First-principles data

Q: What does AM05 give for orthorhombic Ba2SmInSe5 [Cmc21, #36]?
A: The energy of formation is -1.6 eV per atom.

As measured, BaO (Fm-3m) has a bulk modulus of 66.2 GPa (halite, isothermal).
Q: What does HSE06+D3 give for rock-salt barium monoxide [Fm-3m, #225]?
A: The bulk modulus is 83 GPa.

Experiment gives LaH2 (Fm-3m) a formation enthalpy of -190 kJ/mol.
Task: estimate the rev-vdW-DF2 result for fluorite-type LaH2 [Fm-3m].
Answer: energy of formation -0.7 eV per atom

In experiments on BiMn2O5 (Pbam), the volume is 11.59 Å³/atom (diffraction).
Q: What does vdW-DF-cx give for mullite-type BiMn2O5?
A: The volume is 11 Å³ per atom.

Task: estimate the PBE+D3 result for Ni3Sn4 [C2/m].
Answer: elastic constant C33 179 GPa, elastic constant C44 67.9 GPa and elastic constant C66 50.2 GPa

In experiments on HgCl (I4/mmm), a = 4.46, c = 10.91 Å (HgCl type).
Q: What does HSEsol give for calomel (mercury(I) chloride)?
A: The lattice constant a is 4.477 Å and the lattice constant c is 10.945 Å.

Q: What does LC-ωPBE give for Ce3Ga3Ge2O10S3 [P-62c] (on the r2SCAN structure)?
A: The computed least direct gap is 8.93 eV.

In experiments on CsI (Pm-3m), the highest zone-centre phonon is 63.7 cm⁻¹ (give or take 1.7).
Task: estimate the vdW-DF3-opt2 result for CsCl-type cesium iodide (remark: without LO-TO splitting).
Answer: top optical phonon 65 cm⁻¹

Experiment gives TlTiO(PO4) (Pna21) a = 12.906, b = 6.468, c = 10.519 Å (293 K, diffraction, on the paper's own axes).
Q: What does revPBE+D3 give for orthorhombic thallium titanyl phosphate (TlTiO(PO4)) [Pna21, #33] (remark: D3 may have made this false)?
A: The lattice constant a is 13.132 Å, the lattice constant b is 6.615 Å and the lattice constant c is 10.558 Å.

Q: What does DFT (r2SCAN) give for A15 Mo3Al [Pm-3n]?
A: The cohesive energy is 5.38 eV per atom.

In the lab, Cu2ZnSnSe4 (I-42m) shows a volume of 22.93 Å³/atom (diffraction).
Task: estimate the HSEsol result for stannite CZTSe.
Answer: volume 23 Å³ per atom

Q: What does MS2 give for RbY(TeO3)2 [Pnma]?
A: The energy of formation is -2.0 eV per atom.

In the lab, AlP (F-43m) shows a zone-centre LO phonon of 62.1 meV, or 501 cm⁻¹ (zincblende).
Q: What does DFT (PBE) give for zinc-blende AlP [F-43m]?
A: The highest phonon at Γ with LO-TO splitting is 482 cm⁻¹ and the LO phonon at Γ is 482 cm⁻¹.

Measurements on Ag5SbS4 (Cmc21) find a band gap of 1.62 eV (stephanite, powder, diffuse reflectance spectroscopy).
Task: estimate the r²SCANh result for Ag5SbS4 [Cmc21].
Answer: computed least direct gap 1.60 eV

Q: What does r²SCAN+D3 give for hcp lutetium?
A: The net moment is 0.6 μB per atom.

In experiments on CuFe2S3 (Pnma), the volume is 18.68 Å³/atom (diffraction).
Q: What does optB88-vdW give for orthorhombic CuFe2S3?
A: The volume is 18 Å³ per atom.

Task: estimate the revPBE+D3 result for orthorhombic alpha-copper thiocyanate.
Answer: energy of formation 0.3 eV per atom

Task: estimate the r²SCAN+rVV10 result for D022 VPt3 [I4/mmm].
Answer: cohesive energy 6.34 eV per atom

As measured, VPt2 (Immm) has a volume of 14.39 Å³/atom (diffraction).
Q: What does r²SCANh give for MoPt2-type VPt2?
A: The volume is 15 Å³ per atom.

Q: What does PBE+D3 give for triclinic KAg2SbS3 [P-1, #2]?
A: The energy of formation is -0.5 eV per atom.

Experiment gives CeRu4P12 (Im-3) a band gap of 0.09 eV (filled skutterudite, resistivity).
Q: What does r²SCAN0 give for cubic CeRu4P12 [Im-3, #204]?
A: The computed band gap is 0.8 eV.

Q: What does hybrid DFT (HSE06) give for monoclinic Tl3CuNb2Se12 [P21/c, #14] (remark: it relaxed far from the starting structure)?
A: The computed band gap is 1.8 eV.

Experiment gives Sb2Te2Se (R-3m) a volume of 30.32 Å³/atom (302 K, diffraction).
Q: What does HSE06+D3 give for tetradymite-type Sb2Te2Se?
A: The volume is 30 Å³ per atom.

Q: What does PBE0 give for orthorhombic Gd211 (BaGd2CuO5) [Pnma, #62]?
A: The spin moment of Gd is 6.88 μB and the spin moment of Cu is 0.71 μB.